DFT results

According to r2SCAN0, alpha-sodium iridate has a lattice parameter a of 5.453 Å, a lattice parameter b of 9.227 Å, a lattice parameter c of 5.532 Å and a β of 109.25 °. As measured, Na2IrO3 (C2/m) has a = 5.427, b = 9.395, c = 5.614 Å (monoclinic honeycomb, single crystal, x-ray diffraction, on the paper's own axes).